TaZr2W2Mo (Amm2); r2SCAN meta-GGA; heat of formation: 0.10 eV/atom
TiPtPd2 (#123); r2SCAN meta-GGA (remark: doubtful: the average over energy may be far from the value at the Fermi level itself, and can even change the other way); electronic DOS in a window of about ±0.2 eV centered on the Fermi energy: 0.350 states/eV per atom; average Fermi velocity: 2.669 10⁵ m/s
Ti3WZn2 (#123); BLYP; heat of formation: -0.16 eV/atom
Ti6BSi2 (P-62m); DFT (PBEsol); electronic DOS in a window of about ±0.2 eV centered on the Fermi energy: 0.726 states/eV per atom
Li2NaInCl6 (#146); DD-r2SCANH; calculated bandgap: 6.98 eV
NaAlS2 (#119); MACE-MPA-0 (machine-learned potential); lowest Γ-point phonon frequency excluding acoustic modes (imaginary reported as negative): 83.29 cm^-1
Mg3Lu (Fm-3m); LDA+U; electronic DOS in a window of about ±0.2 eV centered on the Fermi energy: 0.453 states/eV per atom; average Fermi velocity: 7.172 10⁵ m/s
B3As2Sb (#44); r2SCAN meta-GGA; crystallographic density Dx: 5.584 g cm⁻³; average nearest-neighbor distance ⟨dNN⟩: 2.098 Å; lattice constant a: 3.491 Å; b-axis lattice constant: 10.47 Å; length of lattice vector c: 4.945 Å; average of the 4 shortest interatomic distances from the B site: 2.142 Å
Cu6TaVTe8 (#115); DFT (PBEsol); Debye temperature (elastic): 204.9 K
c-boron nitride, +2.4% uniaxial strain along [001]; PBEsol+D3; V/N: 6.0 Å³ per atom; vs experimental value: unstrained BN (F-43m): volume = 5.91 Å³/atom (diffraction)
LaMgAuAg (#160); HSE06 hybrid DFT; lowest Γ-point phonon frequency excluding acoustic modes (imaginary reported as negative): 78.70 cm^-1
K3Ta2AsO9 (#164); DFT (PBEsol); elastic stiffness constant C33: 352.4 GPa; elastic stiffness constant C44: 146.5 GPa; Poisson's ratio νH in the Hill approximation: 0.220; longitudinal wave velocity of the polycrystalline aggregate: 7.533 km/s; transverse wave speed cT in a polycrystalline solid: 4.514 km/s; Debye temperature (elastic): 653.5 K
Ge2SSeTe2 (#156); DFT-LDA; V/N: 22.7 Å³ per atom
LaLu3S8 (#1); MACE-MPA-0 (machine-learned potential); V/N: 23.0 Å³ per atom
Ca2ScTaO6 (#148); DFT (PBEsol); V/N: 12.2 Å³ per atom
La2Ni3P4 (#115); PET-OMat-S (machine-learned potential); lowest Γ-point phonon frequency excluding acoustic modes (imaginary reported as negative): 89.77 cm^-1